Calculated properties

compound, symmetry, case, theory, remark, result, observed
monoclinic K3Ag2AuAs2, "C2/m, No. 12", "+2.4% biaxial strain in the (001) plane, other dimensions held", HSE06, -, calculated band gap 1.70 eV, -
hexagonal PtZn2Ge, "P6_3/mmc, No. 194", +1.5% biaxial strain in the (0001) plane, LDA, -, density of states within about 0.2 eV of the Fermi level 0.173 states/eV per atom, -
Sr3In2O4Te2, R-3m, at 6 GPa, r²SCAN+D3(BJ), doubtful: it relaxed to a cell whose proportions differ from the given one's by over 8%, calculated band gap 0.00 eV, -
β-silver gallium oxide, -, "+1% biaxial strain in the (100) plane, other dimensions held", r2SCAN, -, onset of strong absorption (10 per μm) 3.198 eV; reflectance at 589 nm 13.13 %; refractive index at 589 nm 2.098; extinction coefficient at 589 nm 0.251; refractive index at 193 nm 1.919; extinction coefficient at 193 nm 0.701, -
trigonal Sr2MgH6, "P-3m1, No. 164", -, SevenNet-0 (machine-learned potential), -, elastic constant C44 26.61 GPa; Poisson's ratio (Hill average) 0.239; longitudinal speed of sound in a polycrystal 4.899 km/s; transverse speed of sound in a polycrystal 2.868 km/s; elastic Debye temperature 411.1 K, -
rhombohedral Mg2Sn5S5Se2, "R3m, No. 160", -, LDA, doubtful: it includes the strain energy of another functional's geometry, formation energy -0.74 eV/atom, -
H4NiNBr3, P63, -, PBEsol, -, largest spin moment on one atom 1.341 μB, -
WCoFe6, Fmmm, -, HISS, -, magnetic moment 2.13 μB/atom, -
orthorhombic BaCa2Cd, "Cmcm, No. 63", -, HSE06, without LO-TO splitting, highest zone-center phonon 155 cm-1, -
MnFeHfGa2, I-4m2, on the lattice of MnFeHfSi2, PBEsol, -, mean distance to the nearest neighbour 2.381 Å; mean distance from the Ga site to its 5 nearest neighbours 2.285 Å, -
tetragonal CoNi4, "I4/m, No. 87", -, PBEsol, -, elastic constant C44 161.4 GPa; Poisson's ratio (Hill average) 0.288; longitudinal speed of sound in a polycrystal 6.416 km/s; transverse speed of sound in a polycrystal 3.502 km/s; elastic Debye temperature 533.0 K, -
tetragonal LuLiSn2, "P4/nmm, No. 129", -, PET-OMAD-S (machine-learned potential), -, elastic constant C44 32.59 GPa; Poisson's ratio (Hill average) 0.277; longitudinal speed of sound in a polycrystal 3.354 km/s; transverse speed of sound in a polycrystal 1.862 km/s; elastic Debye temperature 219.6 K, -
rhombohedral Sr2SbI, "R-3m, No. 166", -, TASK, -, hole mass (harmonic mean over directions) 0.740 m_e, -
tetragonal Ba6MgAu, "I4/mmm, No. 139", -, PET-MAD-S 1.6 (machine-learned potential), -, formation energy -0.17 eV/atom, -
tetragonal Pt3HgIn2, "P4/mmm, No. 123", -, LDA, -, formation energy -0.34 eV/atom, -
tetragonal ordered Pt2CuIn0.5Ga0.5, "P4/mmm, No. 123", on the lattice of Pt4Ag2InGa, r2SCAN, -, mean distance to the nearest neighbour 2.758 Å; mean distance from the Cu site to its 12 nearest neighbours 2.834 Å, -
tetragonal Mn2FePt2CoAl2, "P-4m2, No. 115", -, PBEsol, -, formation energy -0.46 eV/atom, -
Co5PtCu, I4mm, +2.25% shear strain between [110] and [001], PBEsol, -, density of states within about 0.2 eV of the Fermi level 1.023 states/eV per atom; spin polarisation near the Fermi level -65.66 %; largest spin moment on one atom 1.724 μB; energy relative to the unstrained cell 2.775 meV/atom; shear stress 3.492 GPa, -
C5H7N11O6, P-1, at 2 GPa, SCAN+rVV10, -, volume 8.7 Å³/atom, "C5H7N11O6 (P-1) at ambient pressure: volume 9.97 Å³/atom (150 K, diffraction)"
TaPtS4, P2/m, at 2 GPa, HSE06+D3(BJ), -, calculated band gap 0.00 eV, -
ScPdCu3Ni, R3m, -, MS0, -, density of states within about 0.2 eV of the Fermi level 0.399 states/eV per atom, -
rhombohedral SnBi2PbO6, "R3, No. 146", on the lattice of FeBi2PbO6, GW (G0W0 from r²SCAN), -, calculated band gap 2.33 eV, -
monoclinic Hg3Sn3Se4Te2, "C2/m, No. 12", -, PET-OMAD-S (machine-learned potential), -, bulk modulus 56 GPa, -
rhombohedral Pb7S3SeTe3, "R3m, No. 160", -, LAK, doubtful: it includes the strain energy of another functional's geometry, formation energy -0.61 eV/atom, -